Simulation summary

[r2SCAN] Cu₆Sn₅ intermetallic (C2/c): volume = 17.7 Å³ per atom [experiment: volume = 17.78 Å³/atom (diffraction)]
[optB88-vdW] barium gallium tin selenide (Ba₄Ga₄SnSe₁₂) (P-42₁c): volume = 29.5 Å³ per atom [experiment: volume = 28.69 Å³/atom (153 K, diffraction)]
[r2SCAN] KB₆ (potassium hexaboride) (Pm-3m): volume = 10.7 Å³ per atom
[RPBE] Heusler SnTiRu₂ (Fm-3m): volume = 15.9 Å³ per atom
[PET-OMATPES (a learned potential that was trained on r²SCAN), at its own relaxed structure and not DFT's] L12-ordered PtFe₃: volume = 13.1 Å³ per atom [experiment: volume = 14.49 Å³/atom (diffraction)]
[optB86b-vdW] C14 Al₂Hf (P6₃/mmc): volume = 17.1 Å³ per atom
[AM05] α-boron suboxide: volume = 7.3 Å³ per atom [experiment: volume = 7.34 Å³/atom (diffraction)]
[BEEF-vdW] scheelite-type hafnium germanate: volume = 10.7 Å³ per atom [experiment: volume = 10.34 Å³/atom (diffraction)]
[optB86b-vdW] δ-aluminum oxyhydroxide (Pmn2₁): volume = 7.2 Å³ per atom [experiment: volume = 7.05 Å³/atom (diffraction)]
[vdW-DF2] Cs₂HfF₆ (cesium hexafluorohafnate) (P-3m1): volume = 20.6 Å³ per atom [experiment: volume = 19.65 Å³/atom (diffraction)]
[rev-vdW-DF2] Tm₂S₃ (thulium(III) sulfide) (Ia-3): volume = 24.2 Å³ per atom [experiment: volume = 24.35 Å³/atom (diffraction)]
[LAK] SrFe2As2 (I4/mmm): volume = 21.1 Å³ per atom [experiment: volume = 19.04 Å³/atom (diffraction)]